Calculated properties

- Pt<sub>2</sub>GeSi in P2<sub>1</sub>/m: PBEsol enthalpy of formation -0.62 eV/atom
- ZrSiN<sub>2</sub>O in Cc: PBEsol enthalpy of formation -1.90 eV/atom
- monoclinic yttrium niobate: r2SCAN+D3(BJ)-ATM enthalpy of formation -3.49 eV/atom
- Heusler InCu<sub>2</sub>Lu: PBE enthalpy of formation -0.31 eV/atom
- Ti2AlC MAX phase in P63/mmc: WC (remark: doubtful: it includes the strain energy of another functional's geometry) enthalpy of formation -0.79 eV/atom
- ZrHfBa<sub>2</sub>SO<sub>5</sub> in Imma: LDA (remark: doubtful: it includes the strain energy of another functional's geometry) enthalpy of formation -3.46 eV/atom
- Ti<sub>5</sub>C<sub>2</sub>N<sub>3</sub> in Immm: PBE enthalpy of formation -1.42 eV/atom
- epsilon-dititanium nitride in P4<sub>2</sub>/mnm: PBE (remark: doubtful: it includes the strain energy of another functional's geometry) enthalpy of formation -1.33 eV/atom; vs experiment: formation enthalpy = -397.4 kJ/mol (handbook value quoted as experimental)
- Fe<sub>3</sub>Mn<sub>3</sub>HfSi<sub>4</sub>Ge<sub>2</sub> in P1: LDA (remark: not the ground state; doubtful: it includes the strain energy of another functional's geometry) enthalpy of formation -0.50 eV/atom
- scandium indium nitride Sc<sub>2</sub>InN<sub>3</sub> in P2<sub>1</sub>/m: r2SCAN+D3(BJ)-ATM (remark: doubtful: it includes the strain energy of another functional's geometry) enthalpy of formation -1.47 eV/atom
- cadmium mercury zinc sulfide Cd<sub>2</sub>HgZn<sub>2</sub>S<sub>5</sub> in R3m: r²SCAN enthalpy of formation -0.74 eV/atom
- Ge<sub>5</sub>C<sub>3</sub> in P-43m: r²SCAN enthalpy of formation 0.57 eV/atom
- AuCd intermetallic in P-6m2: PET-MAD-S 1.6 (machine-learned potential) (remark: doubtful: it relaxed to a cell whose proportions differ from the given one's by over 8%) enthalpy of formation -0.12 eV/atom; vs experiment: AuCd (phase not stated): formation enthalpy = -9.28 kcal/mol (298.15 K)
- HfSnSe4 in Imma: PBE enthalpy of formation -0.79 eV/atom
- PbSn<sub>3</sub>Ge<sub>2</sub>Si<sub>2</sub> in Fmm2: PET-OMAD-S (machine-learned potential) enthalpy of formation 0.16 eV/atom
- tungsten molybdenum vanadium sulfide WMo<sub>2</sub>VS<sub>8</sub> in Cm: PBE+D3(BJ) enthalpy of formation -0.99 eV/atom